TiZrHfS₆ in R3 | r²SCAN+D3(BJ) | cell volume per atom 21 Å^3/atom
InGa<sub>4</sub>P<sub>2</sub>Bi<sub>3</sub> in I-4m2 | DFT (r2SCAN) | cell volume per atom 28 Å^3/atom
Ga3Al4Sb7 in I-4m2 | hybrid DFT (HSE06) | cell volume per atom 29 Å^3/atom
YSc<sub>4</sub>InN<sub>6</sub> in Pmmm | DFT-LDA | cell volume per atom 12 Å^3/atom
Ti<sub>3</sub>SiC in Pm-3m | DFT (PBEsol) | cell volume per atom 14 Å^3/atom
La<sub>2</sub>NiZnC in P4/mmm | HISS | cell volume per atom 21 Å^3/atom
TlZnRhI<sub>6</sub> in P312 | PET-MAD-S 1.6 (machine-learned potential) | cell volume per atom 38 Å^3/atom
Pb<sub>2</sub>Zn<sub>2</sub>S<sub>3</sub>Te in R3m | DFT (PBEsol) | cell volume per atom 27 Å^3/atom
Al2PSb in R3m, +0.75% uniaxial strain along [0001] | optB88-vdW | cell volume per atom 25 Å^3/atom
φ-AgIn<sub>2</sub> in I4/mcm, (001) in-plane biaxial strain of -1% | hybrid DFT (HSE06) | cell volume per atom 23 Å^3/atom [experiment: unstrained AgIn2 (I4/mcm): volume = 22.17 Å³/atom (diffraction)]
CGe<sub>2</sub>Si<sub>7</sub> in R3m | DFT (PBEsol) | cell volume per atom 19 Å^3/atom
ScZrZn<sub>4</sub>Ga<sub>2</sub> in P-6m2 | MACE-MPA-0 (machine-learned potential) | cell volume per atom 17 Å^3/atom
Co5In3 in Im-3m | DFT (r2SCAN) | cell volume per atom 14 Å^3/atom
Ba<sub>2</sub>TiSnO<sub>6</sub> in Fm-3m, under 6 GPa pressure | BLYP | cell volume per atom 14 Å^3/atom
Nb<sub>4</sub>Ru in R-3m | hybrid DFT (HSE06) | cell volume per atom 17 Å^3/atom
SnPbGe<sub>3</sub>Si<sub>3</sub> in Pm | PET-OMAD-S (machine-learned potential) | cell volume per atom 25 Å^3/atom
BaYNO in P4/mmm | DFT-LDA | cell volume per atom 17 Å^3/atom
B<sub>7</sub>As<sub>2</sub>Sb<sub>5</sub> in R3m | DFT (r2SCAN) | cell volume per atom 17 Å^3/atom
Al<sub>3</sub>Zr in P4/mmm | SCAN+rVV10 | cell volume per atom 18 Å^3/atom [experiment: Al3Zr (I4/mmm): volume = 17.28 Å³/atom (diffraction)]
RbAu3S2 in P-3m1 | hybrid DFT (HSE06) | cell volume per atom 31 Å^3/atom
NbMnRuIr in F-43m, -0.5% biaxial strain in the (111) plane | HSE12s | cell volume per atom 15 Å^3/atom
YInO<sub>3</sub> in Pnma, under 6 GPa pressure | DFT (PBEsol) | cell volume per atom 12 Å^3/atom [experiment: YInO3 (P63cm) at ambient pressure: volume = 13.86 Å³/atom (diffraction)]
Ag<sub>5</sub>Sn in R32 | MACE-MPA-0 (machine-learned potential) | cell volume per atom 19 Å^3/atom
CaMgAu<sub>2</sub>Al in F222 | PET-OMat-S (machine-learned potential) | cell volume per atom 22 Å^3/atom
ordered Si<sub>0.5</sub>Sn<sub>0.5</sub> in P-6m2 | GFN1-xTB (tight binding) | cell volume per atom 27 Å^3/atom
GeCu<sub>2</sub>O<sub>4</sub> in C2/c, -1.2% uniaxial deformation along [100] | DFT (PBEsol) | cell volume per atom 11 Å^3/atom
ZrPdIn in P63/mmc | r²SCAN+SOC | cell volume per atom 19 Å^3/atom
CdSnGeZnSe<sub>4</sub> in Pm | MACE-MPA-0 (machine-learned potential) | cell volume per atom 28 Å^3/atom
ScGaN2 in Pmmn | PET-OMAD-S (machine-learned potential) | cell volume per atom 10 Å^3/atom
RbKTl2Cu4Te4 in C2/m | SevenNet-l3i5 (machine-learned potential) | cell volume per atom 30 Å^3/atom
MnHfF<sub>6</sub> in R-3 | AM05 | cell volume per atom 17 Å^3/atom
AgCd<sub>2</sub>AlTe<sub>4</sub> in I-42m | hybrid DFT (HSE06) | cell volume per atom 33 Å^3/atom